Crystal; Symmetry; System; Theory; Remark; Result; lab value
Ba3O2Te; I4/mmm; temperature: 1200; self-consistent phonons (a learned potential corrected by PBEsol, on DFT's structure as the potential relaxed it when warm); -; "static ω_min in the superlattice (1200 K, SCPH, PBEsol-corrected MLIP) -7 cm⁻¹; lowest static phonon frequency among modes that double the unit cell at 1200 K from SCPH using a potential corrected to PBEsol 20 cm⁻¹; static frequency of the lowest zone-centre optic mode at 1200 K from SCPH using a potential corrected to PBEsol 44 cm⁻¹; anharmonicity measure σ^A at 1200 K (SCPH, structure relaxed with a PBEsol-corrected MLIP) 0.57; SCPH volume V at T = 1200 K using an interatomic potential corrected to PBEsol 29.33 A^3/atom; SCPH phonon free energy at 1200 K using a machine-learned potential corrected to PBEsol -625.5 meV atom⁻¹"; -
HgO2; No. 12; -; r2SCAN with spin-orbit coupling; -; "maximum n-type power factor at 600 K (τ = 10 fs) 18.5 μW/(cm K²); maximum p-type power factor at 600 K (τ = 10 fs) 27.4 μW/(cm K²); (S²σ)_max for electron doping along the highest-PF axis (CRTA, τ = 10 fs, T = 600 K) 27.1 μW/(cm K²); peak thermoelectric power factor (PF) for holes along the most favourable axis at 600 K with a constant relaxation time of 10 fs 34.0 μW/(cm K²); inertial (conductivity) effective mass at 600 K with 10²⁰ electrons/cm³ 0.82 m₀; transport effective mass of holes for p = 10²⁰ cm⁻³ at 600 K 1.01 m₀"; -
Cs2AgAuS2; C2/m; -; r2SCAN+rVV10; -; "maximum phonon frequency ω_max at the Gamma point (no NAC) 329 cm⁻¹; wavenumber of the most intense Raman band 274 cm⁻¹; scattering efficiency S of the strongest band at Raman shifts above 50 cm⁻¹ 126.1 10⁻⁹ per cm and steradian; differential Raman cross-section per unit volume summed over all non-LO lines above 50 cm⁻¹ 388.8 10⁻⁹ per cm and steradian; area fraction of the most intense Raman band among all bands above 50 cm⁻¹ (excluding longitudinal modes) 32 %"; -
LiPHF5; No. 2; -; r2SCAN; -; "crystallographic density Dx 2.54 g/cm3; energy above the lowest-energy combination of other phases 29 meV atom⁻¹; cohesive energy per atom 3.97 eV/atom"; -
KTlSe2; No. 122; -; r2SCAN; -; "electron effective mass in the lightest direction 0.34 m₀; heaviest principal electron mass 0.36 m₀; conduction-band density of states effective mass 0.33 m₀; interband spacing to the next-higher band at the electron band edge 1.71 eV; minimum CB to CB+1 separation ΔE_min around the CBM 1.58 eV; energy separation between the CBM and the opposite-spin conduction band edge 0.00 eV"; -
Cu2In2SiS6; No. 9; -; self-consistent phonons (a learned potential corrected by r2SCAN, on DFT's structure as the potential relaxed it when warm); -; "vibrational free energy at room temperature from SCPH with an r2SCAN-corrected potential -12.1 meV atom⁻¹; volume at room temperature from SCPH with an r2SCAN-corrected machine-learned potential 21.03 A^3/atom; degree of anharmonicity at room temperature (SCPH, machine-learned potential corrected to r2SCAN) 0.28; degree of anharmonicity σ at room temperature from SCPH with a machine-learned potential corrected to r2SCAN, neglecting zero-point vibrations 0.29"; -
powellite (CaMoO4); -; -; r2SCAN; without LO-TO splitting; highest optical phonon frequency at Γ 895 cm⁻¹; highest zone-centre phonon = 880 cm⁻¹ (scheelite, powder, Raman)
YAuIn; No. 189; -; r2SCAN; -; ρ(300 K) for 8 nm × 8 nm wire from r2SCAN 20.4 micro-ohm cm; -
Li2CuO2; No. 12; -; r2SCAN; -; "crystallographic density Dx 3.96 g/cm3; cohesive energy per atom 4.06 eV/atom"; Li2CuO2 (Immm): density = 3.68 g/cm³ (single crystal, X-ray diffraction)
KNa2BiF6; No. 146; -; at 0 K, r2SCAN; -; "max. clamped EO coefficient rij 2.01 pm/V; maximum clamped n³r/ε (ε along the applied field) 1.02 pm/V; n³r^S in the optimum orientation 6.7 pm/V"; -
TaH; No. 66; -; r2SCAN; -; "maximum phonon frequency ω_max at the Gamma point (no NAC) 1515 cm⁻¹; lowest optical phonon frequency 117 cm⁻¹; frequency of H vibrating in phase with its periodic images 1351 cm⁻¹"; -
cubic NaMgF3; -; -; HSE06; -; "calculated lowest direct bandgap 8.72 eV; crystallographic density Dx 2.90 g/cm3; energy above the lowest-energy combination of other phases 44 meV atom⁻¹"; NaMgF3 (orthorhombic perovskite, Pnma): density = 3.058 g/cm³ (298 K)
Ba6AgInN2; P-6m2; -; r2SCAN; -; rms Fermi velocity 2.81 10⁵ m/s; -
ordered BiI0.5Br0.5; No. 12; -; r2SCAN+rVV10; -; "highest hole effective mass in any crystal direction 0.76 m₀; separation ΔE between the top valence band and the next lower band at the hole band edge 0.47 eV; minimum CB to CB+1 separation ΔE_min around the CBM 0.16 eV; minimum VB1–VB2 splitting over states near the VBM 0.36 eV; averaged effective mass of the heavier carrier type (electron or hole) 0.43 m₀"; -
MoTe2; No. 160; -; HSE06+D3; -; "calculated lowest direct bandgap 1.66 eV; crystallographic density Dx 8.43 g/cm3; energy above the lowest-energy combination of other phases 8 meV atom⁻¹"; "MoTe2 (P63/mmc): smallest direct gap = 1.06 eV (roughly, as the A exciton's energy, at an unstated temperature, by spectroscopic ellipsometry, on exfoliated multilayer flakes); MoTe2 (hexagonal, P63/mmc): density = 7.7 g/cm³ (298 K)"
RbSrRh4As4; No. 65; -; r2SCAN; -; E_form -0.8 eV/atom; -
monoclinic wolframite ScNbO4; -; -; the Bethe-Salpeter equation (on r2SCAN's bands); -; "S1 exciton binding energy (BSE) 0.811 eV; energy of the first bright exciton relative to the lowest singlet exciton 96 meV; total oscillator strength of the lowest bright exciton 0.38 per nm³; lowest bright exciton oscillator strength for optimally polarised light 1.2 per nm³; E(S1) − E(T1) 93.7 meV"; -
NaBeSb; No. 194; -; r2SCAN+rVV10 with independent particles and HSE06's gap; -; "independent-particle electronic dielectric constant 8.66; difference in optical absorption threshold between polarizations 0.00 eV; theoretical maximum solar cell efficiency for a film 500 nm thick 12.7 %; linear absorption coefficient at a wavelength of 589 nm 0.00 per μm"; -
RbAgF3; No. 140; -; PBEsol with the coupling to phonons; -; Sommerfeld coefficient 3.86 mJ/(mol K²); -
MgBe2Cl6; No. 15; -; r2SCAN; -; volume per atom 21 A^3/atom; -
Ca3PbS4; No. 47; -; HSE06; -; "calculated lowest direct bandgap 2.85 eV; crystallographic density Dx 3.92 g/cm3; energy above the lowest-energy combination of other phases 16 meV atom⁻¹"; -
ScNb5Ga2Si2; No. 38; -; r2SCAN; -; magnetization M 0.0 μB/atom; -
Ca4Ti3GeO12; No. 14; -; r2SCAN; -; volume per atom 11 A^3/atom; -
Cu3AsS4; Pmn21; -; HSE06; -; "calculated lowest direct bandgap 1.34 eV; crystallographic density Dx 4.41 g/cm3; energy above the lowest-energy combination of other phases -37 meV atom⁻¹"; smallest direct gap = 1.44 eV (optical and photocurrent spectra), density = 4.51 g/cm³ (enargite, natural mineral, 1.2% Fe, 0.6% Zn)
Ge2Sb2Se3S2; No. 8; -; optB86b-vdW; -; volume per atom 24 A^3/atom; -
MgSbS2Br; No. 12; -; HSE06; -; calculated E_gap 2.7 eV; -
ZrNbCAs; No. 164; -; phonons alone in PBEsol, at 300 K; -; electron MFP at room temperature 18.6 nm; -
ZnSbBr4; P-42c; -; r2SCAN+rVV10; -; magnetization M 0.0 μB/atom; -
TlInS2-III; -; -; r2SCAN+rVV10; -; "lowest optical phonon frequency 35 cm⁻¹; highest Γ-point phonon frequency including LO–TO splitting 294 cm⁻¹"; -
Tl2SnP2S6; No. 147; -; rev-vdW-DF2; -; volume per atom 24 A^3/atom; -
KIr2P2; I4/mmm; -; PBEsol; -; magnetization M 0.0 μB/atom; -
Mg3SnN; Pnma; -; a learned potential, on a structure that the potential relaxed and DFT didn't; -; "mean atomic volume of the structure optimised with a machine-learned potential and not with DFT 17.53 A^3/atom; MLIP formation energy (MLIP-relaxed structure, no DFT relaxation) -0.528 eV/atom; energy relative to competing phases from a machine-learning potential, on a geometry optimized with the potential but not with DFT 48 meV atom⁻¹"; -